Ca4MgAu (space group F-43m); DFT-r2SCAN; net spin moment: 0.0 μB per atom
NaBa$_4$Al$_2$B$_8$O$_{18}$Br$_3$ (space group P4$_2$nm, No. 102); PBEsol, at the ground state's structure; Ce(III) 5d level depth below E$_C$ (est.): 1.69 eV
L10 FeAu(101) surface; BEEF-vdW, on RPBE's structures; COOH adsorption energy (BEEF-vdW): -0.62 eV; E$_{ads}$(COOH) − E$_{ads}$(HCOO) (BEEF-vdW): 1.01 eV; HCOO adsorption energy (BEEF-vdW): -1.64 eV
VNi$_6$Ge (space group P4/mmm, No. 123); DFT-r2SCAN; computed band gap E$_g$: 0.0 eV
LiTbCu$_2$P$_2$ (space group P$\bar{3}$m1, No. 164); DFT-r2SCAN; bulk elastic modulus: 94 GPa
Hf$_2$Ga$_2$Al (space group Fdd2, No. 43); DFT-r2SCAN; elongation of the equilibrium crystal shape: 1.09; degree of flatness of the equilibrium particle shape: 1.03; largest {hkl} Wulff area fraction: 23 %; mean specific surface energy of the Wulff polyhedron: 1.831 J/m2; formation energy at a particle size of 5 nm: -0.319 eV atom⁻¹; particle sphericity from the Wulff construction: 0.97
In$_4$As$_3$P (space group Pmm2, No. 25), Li replacing In; the study of a defect in DD-RSH-CAM (with r2SCAN+rVV10's lattice and size correction); donor level below the CBM (DD-RSH-CAM): 0.64 eV; acceptor charge transition level (CTL) of the defect above E$_V$ in DD-RSH-CAM: 0.06 eV
Zr$_2$Se (space group P6$_3$/mmc, No. 194); DFT-r2SCAN; volumetric mass density: 6.60 g cm⁻³; energy relative to competing phases: 41 meV/atom; cohesive energy of the solid: 5.65 eV atom⁻¹; electronic DOS g(E$_F$): 0.47 per eV per atom
LaAgCdAs$_2$ (space group P3m1, No. 156); r2SCAN+rVV10; formation energy from the elements: -0.8 eV atom⁻¹
CdZn$_3$Se$_4$(100) surface (space group P$\bar{4}$3m, No. 215); DFT-r2SCAN; specific surface energy: 0.5 J/m2
lanthanum oxyselenide (space group P$\bar{3}$m1, No. 164); DFT-r2SCAN; formation energy from the elements: -3.4 eV atom⁻¹
CsAs$_3$O$_8$ (space group C2/c, No. 15); DFT-r2SCAN; atomic volume: 15 Å^3/atom [measured: volume = 14.53 Å³/atom (293 K, diffraction)]